Calculations on Al9Rh3Sc2 [C2/c] with DFT-r2SCAN yield a mean atomic volume of 15.8 Å^3/atom. Calculations on Zr3In2C2Bi2 [R-3m] with DFT-r2SCAN yield a mean atomic volume of 21.8 Å^3/atom. Calculations on Mg3RuS4O16 [Cmcm] with DFT-HSE06 yield a mean atomic volume of 11.2 Å^3/atom. With DFT-PBEsol, we obtain for Ti3S [P4/nmm] a mean atomic volume of 15.8 Å^3/atom. Calculations on InSbO4 [I41md] with r²SCAN+rVV10 yield a mean atomic volume of 12.2 Å^3/atom. With r²SCAN+rVV10, we obtain for SnAgCs [P4/nmm] a mean atomic volume of 35.1 Å^3/atom. Calculations on PtBi2O4 [P4/ncc] with r²SCAN+rVV10 yield a mean atomic volume of 15.7 Å^3/atom. With DFT-r2SCAN, we obtain for Ba2Si2Te [I-42d] a mean atomic volume of 39.9 Å^3/atom. With r²SCAN+rVV10, we obtain for MgGe2Te2 [P-3m1] a mean atomic volume of 27.9 Å^3/atom. Calculations on AuAg2 [Cmcm] with r²SCAN+D4 yield a mean atomic volume of 17.2 Å^3/atom. Calculations on high-pressure clinoenstatite (MgSiO3) with DFT-HSE06 yield a mean atomic volume of 10.2 Å^3/atom. Experimentally, MgSiO3 (Pbca) has a volume of 10.39 Å³/atom (diffraction). Calculations on TiSeS [Pnma] with DFT-PBEsol yield a mean atomic volume of 20.5 Å^3/atom. Calculations on Al5BeIr8Cs2Ge2 [I4/mmm] with r²SCAN+rVV10 yield a mean atomic volume of 17.5 Å^3/atom. With DFT-r2SCAN, we obtain for ScHf2GeSi2 [Cmcm] a mean atomic volume of 17.5 Å^3/atom. With DFT-r2SCAN, we obtain for Zr8Y7N16 [R-3m] a mean atomic volume of 13.2 Å^3/atom. With r²SCAN+rVV10, we obtain for SbAs2I9 [P3] a mean atomic volume of 39.4 Å^3/atom.